tetragonal AgTl2AsTe2 (#119) | PET-MAD-S 1.6 (machine-learned potential) | volume: 34 Å³/atom
Na4OBrI (I4mm) | TASK | electron effective mass: 0.38 m_e
rhombohedral InGa2BP4 (#160), (0001) in-plane biaxial strain of +0.5% | GFN1-xTB (tight binding) | volume: 21 Å³/atom
rhombohedral MgCd3S2Se2 (#160), (0001) in-plane biaxial strain of +2% | r²SCAN | volume: 22 Å³/atom
rhombohedral CAsO3 (#166) | rVV10 | formation energy: -1.0 eV/atom
orthorhombic Mo2MnVPt4 (#65) | r2SCAN+rVV10 (remark: doubtful) | magnetic moment: 0.3 μB/atom
tetragonal RbNaCdSe2 (#119) | SevenNet-0+D3(BJ) (machine-learned potential) | elastic constant C44: 5.76 GPa | Poisson's ratio (Hill average): 0.316 | longitudinal speed of sound in a polycrystal: 2.832 km/s | transverse speed of sound in a polycrystal: 1.468 km/s | elastic Debye temperature: 160.5 K
hexagonal LiBaSb (#194) | r²SCAN | volume: 32 Å³/atom [observed: volume = 31.22 Å³/atom (293 K, diffraction)]
tetragonal Ca4BiSeSI (#119) | DFT-LDA | elastic Debye temperature: 278.0 K
tetragonal Au5GaSb (#123) | GGA-PBEsol | lowest optical phonon at the zone centre (negative if imaginary): 31.39 cm⁻¹
LiCu2BiS4 (I-42m), +1.5% biaxial strain in the (001) plane, other dimensions held | PET-MAD-S 1.6 (machine-learned potential) | lowest optical phonon at the zone centre (negative if imaginary): 77.22 cm⁻¹
Sc4SnC2Sb (P-6m2) | MACE-MPA-0 (machine-learned potential) | volume: 18 Å³/atom
cubic InYScAl (#216) | rSCAN | density of states within about 0.2 eV of the Fermi level: 0.454 states/eV per atom | mean Fermi velocity: 3.536 10⁵ m/s
MgZn3STe3 (Pmm2) | GGA-PBEsol | bulk modulus: 50 GPa
monoclinic TiNb5 (#12) | GGA-PBEsol | bulk modulus: 169 GPa
Zr2TiAu (P4/mmm), +1.6% biaxial strain in the (100) plane, other dimensions held | PET-OMat-S (machine-learned potential) (remark: without LO-TO splitting) | highest zone-center phonon: 225 cm-1